First-principles data

CaAs(11$\bar{2}$0) (P$\bar{6}$2m, #189) by r²SCAN+rVV10 -> γ$_{surf}$ 0.87 J/m^2
YGaS$_3$(010) (Ama2, #40) by r²SCAN+rVV10 -> VBM depth below vacuum 7.10 eV
RuTaO$_4$ (Cmmm, #65) by r2SCAN -> bulk modulus B 251 GPa
Ba$_5$Ga$_6$O$_{14}$ (Cmc2$_1$, #36) by r²SCANh -> calculated lowest direct bandgap 4.47 eV, density 5.48 g/cm^3, formation energy with respect to competing phases 42 meV/atom
wolframite indium tantalate (P2/c, #13) by r2SCAN -> E$_{ST}$ (hole) 0.598 eV, single-particle level of the hole polaron measured from the VBM 1.86 eV
Ag2BeSiTe4 (I-4) by HSE06 -> calculated lowest direct bandgap 1.86 eV
As$_2$Te$_2$Se (R$\bar{3}$m, #166) by rev-vdW-DF2 -> density 6.03 g/cm^3, formation energy with respect to competing phases -15 meV/atom
FeCoAl (P3m1, #156) by r2SCAN -> mean atomic volume 11.6 Å3/atom
Al$_2$CO (aluminum monoxycarbide) (R$\bar{3}$m, #166), Mg-for-Al substitution (MgAl) by the study of a defect (r²SCAN, against HSE06's band edges) -> E$_f$(defect) at E$_F$ = (E$_V$ + E$_C$)/2 for the most favorable chemical potentials -1.45 eV, formation energy of the defect on its preferred site (Fermi level at midgap, most favourable chemical potentials) -1.45 eV
Lu$_{12}$FeTa$_3$O$_{28}$ (C2, #5) by r2SCAN -> enthalpy of formation -3.51 eV/atom
Sc$_3$Ru$_3$SiP$_2$ (P$\bar{6}$2m, #189) by r2SCAN -> shear modulus of elasticity 107 GPa, Young's modulus E 268 GPa
beta-copper pyrovanadate(011) by r2SCAN -> VBM depth below vacuum 7.70 eV
Ca2Pd3Cu (R-3m), (01-12) surface by r2SCAN -> vacuum work function 3.35 eV
Co$_5$Al$_3$(110) (Cmmm, #65) by PBEsol -> vacuum work function 4.59 eV
GdPt (Pnma, #62) by BEEF-vdW (remark: the magnetic order is undecided) -> largest atomic magnetic moment 6.96 Bohr magnetons, volume magnetization μ$_{0M}$ 1.76 T, absolute DOS spin polarization at E$_F$ 12 %, lowest energy among non-FM spin configurations, referenced to FM 0.0 meV per magnetic atom; vs expt.: saturation moment per atom = 3.35 μB (polycrystal, 4.2 K, spontaneous magnetization)
Ba$_8$Mn$_8$O$_{23}$ (Amm2, #38) by r²SCAN+U -> bulk modulus B 99 GPa